First-principles data

Hf2VRu5B2 (P4/mbm) by r2SCAN => V_zz(Hf) -8.87 ×10²¹ V/m², Hf quadrupolar asymmetry parameter η_Q 0.79, Hf quadrupolar coupling magnitude 723 MHz, highest NQR transition frequency for Hf 145 MHz, V_zz(V) -0.62 ×10²¹ V/m², V quadrupolar asymmetry parameter η_Q 0.00
Ni3Al15Ge4 (Im-3m) by r2SCAN => Ni 3d projected DOS at the Fermi level (states/eV per Ni atom) 0.10, Al 3p projected DOS at the Fermi level (states/eV per Al atom) 0.15, Ge 4s projected DOS at the Fermi level (states/eV per Ge atom) 0.022, Ge 4p projected DOS at the Fermi level (states/eV per Ge atom) 0.33
Mn3O2F4 (Pmn21) by r2SCAN+U => VB effective density of states at 300 K 4.4e+20 cm⁻³, energy offset ΔE to the next same-spin valence band 0.00 eV, ΔE to VB top of opposite spin 1.71 eV
EuIr2Si2 (I4/mmm) by r2SCAN (remark: metallic, and in good metals electrons carry most of the heat) => bulk-to-shear modulus ratio 1.36, speed of longitudinal sound waves 4.98 km s⁻¹, transverse acoustic velocity 3.03 km s⁻¹, average speed of sound 3.35 km s⁻¹, Debye temperature 387 K, amorphous limit of the lattice thermal conductivity 0.93 W/m·K [expt.: Debye temperature = 270 K (single crystal, calorimetric, low-temperature specific heat)]
Zr5Si3Sb (P63/mcm) by r2SCAN => CIE L* 76, color coordinate a* 5, b* 5, C*_ab 7
Ti4AlCN2 (P63/mmc) by r2SCAN => CIE L* 79, color coordinate a* -5, b* 7, C*_ab 9
Ba2Ca2Sb2F (I4/mmm) by r2SCAN+rVV10 => real part of the dielectric function at 633 nm 8.8, dielectric loss factor ε″ at 633 nm wavelength 3.9
Sr2PbSnO6 (P21/c) by r2SCAN => V_zz(Sr) -5.16 ×10²¹ V/m², Sr quadrupolar asymmetry parameter η_Q 0.35, Sr quadrupolar coupling magnitude 38.1 MHz, highest NQR transition frequency for Sr 6.28 MHz, V_zz(Pb) 2.85 ×10²¹ V/m², Pb quadrupolar asymmetry parameter η_Q 0.75
VBO4 (I-4) by r2SCAN with spin–orbit coupling => VB spin splitting 0.00 meV, conduction-electron spin splitting 0.00 meV
In6SnBi2 (Amm2) by r2SCAN+rVV10 => In 5s projected DOS at the Fermi level (states/eV per In atom) 0.13, In 5p projected DOS at the Fermi level (states/eV per In atom) 0.25, Sn 5s projected DOS at the Fermi level (states/eV per Sn atom) 0.083, Sn 5p projected DOS at the Fermi level (states/eV per Sn atom) 0.30, Bi 6s projected DOS at the Fermi level (states/eV per Bi atom) 0.042, Bi 6p projected DOS at the Fermi level (states/eV per Bi atom) 0.41
Sn7Te10 (R-3m) by r2SCAN+rVV10 => unscreened Drude ħω_p 2.87 eV, lowest bare plasma energy over all polarisations 2.19 eV, total solar absorptance of an opaque surface 49 %, T_vis of a 10 nm film 25 %, average interband ε₂ between 800 and 2500 nm 19
FrCuAm2S4 (Cmcm) by r2SCAN+rVV10 => formation energy per atom -1.65 eV atom⁻¹